Computed values

Within GGA-PBE, orthorhombic ordered Ta0.5Nb0.5N (Pmm2, No. 25) (external pressure of 6 GPa) is found to have a calculated bandgap of 0.00 eV.
Within GGA-PBE, trigonal CuZn2O3 (P3m1, No. 156) (remark: doubtful) is found to have a density of electronic states g(E) within roughly 0.4 eV on either side of the Fermi level of 0.493 states/eV per atom and a spin polarization near EF of -7.25 %.
Within TPSS, tetragonal HfVO4 (P-421m, No. 113) (in the ferromagnetic phase) is found to have a density of electronic states g(E) within roughly 0.4 eV on either side of the Fermi level of 0.343 states/eV per atom, a spin polarization near EF of 99.41 % and a highest spin moment of any atom of 1.008 μB.
Within rigid-ion Morse (force field), tetragonal Li2MgZrO4 (I-4m2, No. 119) (+1.6% uniaxial deformation along [001]) is found to have an energy relative to the unstrained structure of 0.665 meV atom⁻¹ and a longitudinal stress in uniaxial tension (+) or compression (−) of 1.298 GPa.
cubic ordered LiI0.75Cl0.25 (Pm-3m, No. 221) was studied in HSE, where its calculated bandgap equals 5.36 eV.
Within r²SCAN, tetragonal ordered Hf0.25Zr0.5Ti0.25O2 (I-42m, No. 121) (uniaxial strain ∥ [110]: +1.5%, transverse dimensions constant) is found to have a reciprocal of the direction-averaged inverse hole effective mass of 1.735 m_e, an energy relative to the unstrained structure of 1.886 meV atom⁻¹ and a longitudinal stress in uniaxial tension (+) or compression (−) of 4.219 GPa.
monoclinic In3PAsBi (Pm, No. 6) was studied in r²SCAN, where its calculated bandgap equals 0.00 eV.
Within Tersoff (force field), Ge (Ia-3) (at 8 GPa) is found to have a ΔH relative to the diamond-cubic phase of 182.5 meV atom⁻¹.
tetragonal CdMnTe2 (I-42d, No. 122) was studied in GGA-PBE (remark: not the ground state), where its highest spin moment of any atom equals 4.169 μB and its relative energy vs. the Pmn21 polymorph equals -9.00 meV atom⁻¹.
Within HSE06@PBE, MgCdZn2O4 (P1) is found to have a calculated bandgap of 2.33 eV.
monoclinic Li4AgF5 (C2/m, No. 12) ((001) biaxial strain, ε = -0.75%) was studied in GGA-PBEsol, where its lattice parameter along the a axis equals 9.488 Å, its b equals 2.812 Å, its length of lattice vector c equals 8.042 Å, its mass per unit volume equals 3.962 g/cm3, its ⟨dNN⟩ equals 1.987 Å and its shortest Li–neighbor distance in the first coordination shell equals 1.909 Å.
nitratine (NaNO3) (R-3c, No. 167) was studied in PET-OMat-S (machine-learned potential) (remark: without LO-TO splitting), where its top zone-centre optical mode equals 1372 1/cm. In the lab, NaNO3 (R-3c) shows a highest zone-centre phonon of 1384 cm⁻¹ (powder, film, micro-Raman).
rhombohedral Sb2SSeTe (R3m, No. 160) ((0001) biaxial strain, ε = +1.5%) was studied in rVV10, where its cell volume per atom equals 29.2 Å^3/atom.
Within GGA-PBEsol, cubic ordered In0.75Ga0.25P (P-43m, No. 215) (-3.6% uniaxial deformation along [110]) is found to have a calculated lowest direct bandgap of 0.636 eV. In the lab, In0.75Ga0.25P (P63mc) shows a band gap of 1.6 eV (nanostructure, 10 K, photoluminescence assigned to band-to-band emission).
zinc-blende Si0.5Ge0.5 (F-43m, No. 216) was studied in GGA-PBEsol, where its polycrystalline shear modulus in the Voigt-Reuss-Hill approximation equals 55.75 GPa, its Young's modulus (Voigt–Reuss–Hill average) equals 136.0 GPa, its C11 equals 136.3 GPa, its C12 equals 53.21 GPa and its C44 equals 67.90 GPa.
Within GGA-PBEsol, monoclinic Co2PtNiSi4 (Pm, No. 6) (external pressure of 3 GPa) is found to have a longest Si–X distance (X = first-shell neighbor) of 2.688 Å and a volume change of -1.442 %.